First-principles data

Formula	Symmetry	System	Theory	Remark	Result	experiment
InAs:Sc (F-43m, [Sc] = 1.1×10²¹ cm⁻³, 6.25% of the In sublattice)	-	neutral dopants in a periodic supercell, lattice constants fixed at the undoped r2SCAN+rVV10 values, without SOC	HSE06 on r2SCAN geometries	not checked against measurements	mean energy of the lowest Sc d level in the conduction band (above the valence band edge) 2.30 eV; bottom of the lowest Sc d level in the conduction band (above the valence band edge) 2.28 eV; top of the lowest Sc d level in the conduction band (above the valence band edge) 2.32 eV; filling of the lowest Sc d level in the conduction band 0.0 %; share on Sc of the lowest Sc d level in the conduction band 52 %	-
normal In-O bond near the interface of a-Al$_{2}$O$_{3}$ on a-InGaZnO$_{4}$	-	3.3 Å into the amorphous InGaZnO4 from interface 2, total charge 0, reaction: In-O + HF → In-F + H-O	HISS	one path at one site in one model; not checked against measurements	energy of the final state relative to the neutral site alone and HF in the gas -0.71 eV	-
tetragonal Cu$_{2}$BaAs$_{2}$	I4/mmm	-	r2SCAN meta-GGA	-	lattice constant a 4.192 Å; lattice constant c 11.833 Å	a = 4.446, c = 10.07 Å
reaction Ir(acac)(CO)2* → Ir(CH3C(O)CC(CH3)O)(CO)2* + H* on Ir(111) precovered with 5.6 CO per nm²	-	1.61 nm² cell, acac: acetylacetonate	rev-vdW-DF2	this method missed its lab check on clean surfaces' barriers	activation barrier from the adsorbed reactant 1.14 eV; reverse activation barrier from the separately adsorbed products 1.50 eV; energy of the transition state relative to the gas-phase reactant -0.96 eV	-
bare Mo(110) versus amorphous Si3N4 with 4.3 NH2 and 4.3 NH per nm²	-	initial uptake of Mo(CO)6 after the inhibitor C6H6 (100 Pa; a full layer wherever it stays), precursor at 10 Pa	transition-state theory on r2SCAN+rVV10 (no better than guessing on published processes)	this method missed its lab check on sticking probabilities; first steps on ideal surfaces, not a film's selectivity; one patch of a glass that a learned potential made; the slab has a lower form; this approach missed its lab check on selectivity; uptake on Mo(110) is rough	log10 of the uptake rate on Mo(110) over that on Si3N4 (150 °C) 2.7; log10 of the uptake rate on Mo(110) over that on Si3N4 (250 °C) 1.9; log10 of the uptake rate on Mo(110) over that on Si3N4 (350 °C) 1.4	-
hexagonal WC	P$\bar{6}$m2	H trapped at a vacancy of W, H neighboring 1 C, incl. W vacancy formation, μ_H from H$_{2}$(g), μ_W from pure W	r2SCAN meta-GGA	not checked against measurements	solution energy (without zero-point energy) 6.13 eV; solution energy (with zero-point energy) 6.25 eV	-
TiAlN2	I41/amd	Si migration by the vacancy mechanism, an ordered alloy, on N's site, paired with a vacancy of N	optB86b-vdW on r2SCAN geometries	not checked against measurements	solute-vacancy binding energy (positive if they attract) 0.71 eV	-
InGaZnO$_{4}$ in the amorphous state	-	O atom (bonded to 1 In, 1 Ga and 2 Zn; 3.99 Å from the defect) at interstitial H (charge -1; as a hydroxyl; nearest metals Ga at 2.5 Å, Ga at 2.5 Å, Ga at 2.8 Å, Ga at 2.9 Å and In at 3.0 Å)	HSE06 on r2SCAN geometries	such values missed their lab check; a learned potential made the glass; metals trap two of the electrons, and in HSE06 such forms are almost never as stable as charge +1; includes a lasting rearrangement of the glass	quadrupole coupling C_Q of ¹⁷O -2.35 MHz	-
I⁻ + YI$_{2}$⁺ ion-pair channel of gas-phase YI$_{3}$ under electron impact	-	-	PBE0-D3(BJ)//ωB97X-D3(BJ)	not checked against measurements	thermochemical threshold energy at 0 K 7.33 eV	-
amorphous SiO$_{2}$ with 4.1 OH/nm²	-	reaction O-[C5H13O2Si]* + Hf(OtBu)4 → O-Hf(OtBu)3* + [C5H13O2Si]OtBu (Hf(OtBu)4 = tetrakis(tert-butoxo)hafnium) at a full inhibitor layer of trimethoxy(propyl)silane (bound by Si(nPr)(OMe)3 + H* → SiC5H13O2* + CH4O; 2.8 per nm²), cell footprint 1.45 nm², gas pressure set to 10 Pa	transition-state theory on ωB97M-V//r2SCAN+rVV10	not checked against measurements; from a constrained structure, not a true saddle; one patch of a glass that a learned potential made; the final products' energy is unknown; the slab has a lower form; with estimated vibrations	log10 of the net rate per site in s⁻¹, ignoring competing reactions (150 °C) -54.3; log10 of the net rate per site in s⁻¹, ignoring competing reactions (250 °C) -45.6; log10 of the net rate per site in s⁻¹, ignoring competing reactions (350 °C) -39.6	-
rutile TiO2 with 2 Al for Ti and 1 O vacancy in 8 formula units	-	lowest arrangement found, (110) film strained 50% of the way to the lattice of IrO2, space group Cm, the ideal rutile cell's axes a ≤ b	DFT (PBEsol)	not checked against measurements; undoped rutile TiO2 comes out much too soft; includes local shifts around the defects	mean polar displacement of Ti along a 0.039 Å; mean polar displacement of Ti along b 0.039 Å; mean polar displacement of Ti along c 0.090 Å	-
HfZrO4	Pc	F on O's site next to Mg on Hf's site, polar orthorhombic phase, Hf and Zr in alternate (001) planes, charge -1, on the O site with 2 Hf at 2.04 to 2.13 Å and 1 Zr at 2.17 Å, atom: Mg with 1 F at 2.09 Å and 6 O at 2.10 to 2.50 Å, part of the defect	r2SCAN ΔSCF	such values missed their lab check, which had only other elements; the frozen core may make Mg's shifts 10 to 20% too large	core-level Mg 2p binding-energy shift (relative to Mg on Hf's site at charge -2) 0.38 eV; initial-state part of the Mg 2p shift (relative to Mg on Hf's site at charge -2) 0.32 eV; final-state (screening) part of the Mg 2p shift (relative to Mg on Hf's site at charge -2) 0.06 eV	-
the first intermediate in the aqueous cleavage of the Si-O bond of Si(OSiH3)F2-OSiH3 (a cluster model of SiO2) by NH3	-	3 further explicit waters, etchant at 1 mol/L, associative path; at this point: adduct	B3LYP-D4/C-PCM	-	Si-O distance (bond to the leaving group) 1.644 Å; Si-N distance (new bond) 1.918 Å; angle between the new bond and the bond to the leaving group 91 degrees	-
bixbyite In2O3	Ia-3	C on O's site next to C on O's site, charge +2, C2 symmetry	r2SCAN meta-GGA	-	bond length C-C (at the defect) 1.256 Å; net spin moment 0 μB	-
a 3-layer stack of GaS in AbbA BccB CbbC stacking	-	sites lettered from the bottom, anions in capitals	rev-vdW-DF2	not checked against measurements	lattice constant (fixed at the lone layer's) 3.600 Å; interlayer binding energy (per interface) 15.81 meV/Å²; electrostatic potential step (vacuum above minus below) -16.7 mV; out-of-plane 2D polarization (positive upward) -0.148 pC/m	-
free pair of neutral sulfur and copper atoms	-	lowest electronic state found, relative to the separated-atom limit	scalar-relativistic LDA	not checked against measurements	interaction energy (1.1 Å apart) 33.58 eV; interaction energy (1.2 Å apart) 19.78 eV; interaction energy (1.3 Å apart) 10.76 eV; interaction energy (1.4 Å apart) 4.846 eV; interaction energy (1.5 Å apart) 1.031 eV; interaction energy (1.6 Å apart) -1.349 eV	-